Compound; Symmetry; System; Method; Mean atomic volume [Å³ per atom]; experiment
rhombohedral COSe; R3m; -; PET-OMat-S+D3(BJ) (machine-learned potential); 23.6; -
monoclinic NaLiHg₂I₆; Cm; -; PET-MAD-S 1.6 (machine-learned potential); 38.0; -
tetragonal Ca₂InSn; P4/mmm; -; LDA; 25.7; -
InGaAl2Sb4; C2/m; -; r²SCAN; 24.8; -
TiRh; P2/m; -; r²SCAN; 14.7; TiRh (P4/mmm): volume = 14.95 Å³/atom (diffraction)
hexagonal Sc₃Pb; P6₃/mmc; -; r²SCAN; 23.5; -
monoclinic Na₂LiAs₉; C2/m; -; PBEsol; 21.1; -
rhombohedral InGa₂SbN₄; R3m; -; HSE06; 13.8; -
tetragonal MnGaSi; P4/nmm; -; PET-OMat-S (machine-learned potential); 12.4; -
orthorhombic Hf₂TiZr₆Ag₃; Cmmm; (001)-plane biaxial strain: -1.5%; PBEsol; 20.0; -
rhombohedral MgSiO₃; R32; under an applied pressure of 8 GPa; r²SCAN; 8.4; MgSiO3 (Pbca) at ambient pressure: volume = 10.39 Å³/atom (diffraction)
hexagonal WZrC₂; P6̄; -; PET-OMat-S (machine-learned potential); 12.4; -
monoclinic Ca₅AsP₇; Cm; -; PET-OMat-S (machine-learned potential); 23.0; -
rhombohedral Zr₂CO; R3̄m; under an applied pressure of 2 GPa; r2SCAN+rVV10; 12.5; -
orthorhombic Sc₂HfTe₄; Cmmm; -; SevenNet-0 (machine-learned potential); 28.0; -
tetragonal Lu₂SbO₂; I4/mmm; -; OFR2; 18.0; -